| formula | symmetry | case | theory | remark | result | measured |
|---|---|---|---|---|---|---|
| Ni6MoSi6 | P6/mmm | - | r2SCAN | - | E_form -0.45 eV/atom | - |
| ordered Mg0.25Zn0.75O | P3m1 | (0001) biaxial strain, ε = +1.2% | PBE | without LO-TO splitting | highest-frequency Γ mode without LO–TO splitting 559 cm^-1 | - |
| CaNi2Nb2O7 | I4/mmm | - | PBE+U | - | maximum site-projected spin moment 1.010 μB | - |
| IrCo2CuAl2 | P-4m2 | - | revPBE | not the ground state; doubtful | volume 15.9 A^3/atom | - |
| HfNbN2 | P-6m2 | - | PET-OMAD-S (machine-learned potential) | - | modulus of rigidity (Hill average) 137.9 GPa; Young's modulus (Voigt–Reuss–Hill average) 352.5 GPa; elastic stiffness coefficient c11 459.6 GPa; elastic stiffness coefficient c12 167.4 GPa; elastic stiffness coefficient c13 167.3 GPa; elastic stiffness coefficient c33 458.8 GPa | - |
| ordered PdGe0.25Si0.75 | P2_1 | - | r2SCAN | - | volume 15.1 A^3/atom | - |
| PtSi2C2Sn | Imm2 | - | PBE | - | maximum first-shell Pt–neighbour separation r_max 2.387 angstrom | - |
| HfZr3Se8 | Cmmm | - | PBEsol | doubtful | near-Fermi-level density of states (DOS, window half-width ≈ 0.4 eV) 0.427 states/eV per atom | - |
| VBN2 | P-6m2 | - | rVV10 | not the ground state | magnetization M 0.40 Bohr magnetons per atom | - |
| Rb2NbPAs | Immm | - | PBE | doubtful: it includes the strain energy of another functional's geometry | E_form -0.03 eV/atom | - |
| Sc5In2N7 | C2/m | 48% unlike-species pairs, C2/m ordering | r2SCAN | - | relative energy taking the C2/m atomic ordering with 38% unlike-species pairs as zero 6.130 meV atom⁻¹ | - |
| FeCoC2O6 | R-3 | - | LDA | - | volume 8.8 A^3/atom | - |
| Ta2CoCu | P4/mmm | - | PET-OMat-S (machine-learned potential) | - | volume 14.6 A^3/atom | - |
| ordered Ga0.125Al0.875P | Pm | +1% axial strain in the [010] direction | r2SCAN | - | hole conductivity effective mass (directional harmonic mean) 0.453 m0; strain energy 0.874 meV atom⁻¹; σ (uniaxial, tension positive) 1.359 GPa | - |
| CsRbSiBrI5 | Imm2 | +0.8% biaxial strain in the (001) plane | r2SCAN | - | calculated smallest direct gap 0.636 eV | - |
| Li2TaNbO6 | C2 | - | PBE | - | minimum first-shell distance around Nb 1.958 angstrom; maximum first-shell Nb–neighbour separation r_max 2.069 angstrom | - |
| TiSnS4 | I-4 | - | r2SCAN | without LO-TO splitting | highest-frequency Γ mode without LO–TO splitting 418 cm^-1 | - |
| 6H-carborundum | - | -1.5% axial strain in the [0001] direction | PET-OMat-S (machine-learned potential) | - | volume 10.4 A^3/atom | unstrained SiC (6-layer polytype, P63mc): volume 10.36 Å³/atom (diffraction) |
| TaMoC2 | P-6m2 | under 3 GPa | PBEsol+SOC | - | DOS at EF 0.366 states/eV per atom; Fermi velocity averaged over the Fermi surface 4.694 10⁵ m/s | - |
| Ru4RhCo3 | Pmm2 | (001) biaxial strain, ε = -1% | PBEsol | - | calculated Eg 0.00 eV | - |
| B2AsSb | P-4m2 | +2% biaxial strain in the (001) plane | r2SCAN | without LO-TO splitting | highest-frequency Γ mode without LO–TO splitting 656 cm^-1 | - |
| indium monoantimonide | Cmcm | - | PBE | - | near-Fermi-level density of states (DOS, window half-width ≈ 0.4 eV) 0.415 states/eV per atom | - |
| W3GaC | Pm-3m | - | PBEsol | - | near-Fermi-level density of states (DOS, window half-width ≈ 0.2 eV) 0.532 states/eV per atom; modulus of rigidity (Hill average) 114.5 GPa; Young's modulus (Voigt–Reuss–Hill average) 302.1 GPa; elastic stiffness coefficient c11 559.6 GPa; elastic stiffness coefficient c12 139.4 GPa; elastic stiffness coefficient c44 74.34 GPa | - |
| sodium metabismuthate | R3c | initially R3c | LDA | - | electron effective mass m* 0.52 m0 | - |
| HfSSe | P3m1 | -0.5% biaxial strain in the (0001) plane | LDA | - | volume 21.5 A^3/atom | - |
| ZrTaC2 | R-3m | -1.2% uniaxial strain along [0001] | PET-OMat-S (machine-learned potential) | - | volume 12.0 A^3/atom | - |
| ScIn3Ga2As6 | Cm | - | PBEsol | - | E_form -0.30 eV/atom | - |
| Ga3P2As | P3m1 | +1.5% shear strain between [11-20] and [0001] | PBEsol | - | hole conductivity effective mass (directional harmonic mean) 0.164 m0; strain energy 0.640 meV atom⁻¹; shear component of the stress tensor 0.661 GPa | - |
| Se3Cl2 | P2_1/c | -1.2% axial strain in the [100] direction | PBE+D3(BJ) | doubtful | electron effective mass m* 0.91 m0 | - |
| In2Ga2As3Bi | P3m1 | - | PET-OMat-S (machine-learned potential) | - | bulk modulus K 43 GPa | - |
| BaCaTiNbO6 | P4mm | under 5 GPa | LAK | - | calculated Eg 0.00 eV | - |
| SrPbBiTaO6 | Amm2 | 0% unlike-species pairs, Amm2 ordering | PBEsol | - | E_form -2.10 eV/atom | - |